Calculated properties

## WSSe, atomically thin sheet
WC results
remark: doubtful
conduction band minimum below the vacuum level: 3.42 eV

## FeVS2Se2 [P-6m2]
optB88-vdW results
density of states within about 0.2 eV of the Fermi energy: 0.537 states/eV per atom
DOS spin polarization near EF: -31.65 %
maximum site-projected spin moment: 1.249 μ_B

## Zr3Sn3N8 [R3]
DFT-LDA results
electron band mass: 0.28 m_0

## cubic GaSb
PET-OMat-S (machine-learned potential) results
G_Hill: 30.08 GPa
polycrystalline Young's modulus (Hill): 74.00 GPa
elastic tensor component C11: 74.12 GPa
elastic tensor component C12: 31.41 GPa
elastic tensor component C44: 37.85 GPa
Poisson's ratio (Voigt–Reuss–Hill average): 0.230
observed: shear modulus 34.2 GPa (isotropic average of measured elastic constants), Young's modulus 88 GPa (zincblende, isotropic polycrystal average), C11 89.7 GPa (302 K, ultrasonic pulse-echo), C12 40.37 GPa (zincblende, single crystal, 298 K), C44 43.25 GPa (zincblende, single crystal, 298 K), Poisson's ratio 0.31 (zincblende)

## InGaS2, sheet
HSEsol results
calculated lowest direct band-gap energy E_dir: 2.742 eV

## Cd2ZnSeTe2 [Imm2]
SevenNet-0 (machine-learned potential) results
mean atomic volume: 31.8 A^3/atom

## Ta3FeS6 [P6322], -1.5% axial strain in the [0001] direction
PET-OMat-S (machine-learned potential) results
mean atomic volume: 16.5 A^3/atom

## Sb2Te3 [R-3m], (0001) in-plane biaxial strain of +1%
PBE+D3(BJ) results
a: 4.317 Å
c lattice constant: 29.50 Å
mass per unit volume: 6.553 g/cm³
average nearest-neighbour interatomic distance: 3.045 Å
distance from antimony to the closest atom in its first coordination shell: 3.016 Å
maximum first-shell Sb–neighbour separation r_max: 3.159 Å
observed: unstrained Sb2Te3 (R-3m): a = 4.268, c = 30.463 Å (powder, XRD Rietveld refinement), density 6.5 g/cm³ (300 K)

## kyanite (Al2SiO5) [P-1]
DFT (PBEsol) results
calculated lowest direct band-gap energy E_dir: 5.271 eV
observed: band gap 9.4 eV (kyanite, 300 K, normal-incidence specular reflectance)

## ordered CuGa0.5Al0.5O2 [P-3m1]
DFT (PBE) results
mean atomic volume: 10.8 A^3/atom

## ordered InTe0.25Se0.5S0.25 [P3m1]
DFT-LDA results
E_form: -0.44 eV/atom

## antifluorite Mg2Ge, at the lattice parameters of Mg2Si
DFT-LDA results
G_Hill: 47.15 GPa
polycrystalline Young's modulus (Hill): 111.8 GPa
elastic tensor component C11: 122.8 GPa
elastic tensor component C12: 27.51 GPa
elastic tensor component C44: 46.83 GPa
Poisson's ratio (Voigt–Reuss–Hill average): 0.186
observed: unstrained Mg2Ge (Fm-3m): shear modulus 46.8 GPa (Voigt average from measured stiffnesses), C11 118 GPa (single crystal, 298 K, adiabatic), C12 23 GPa (sound velocities), C44 47 GPa (single crystal, 298 K, adiabatic)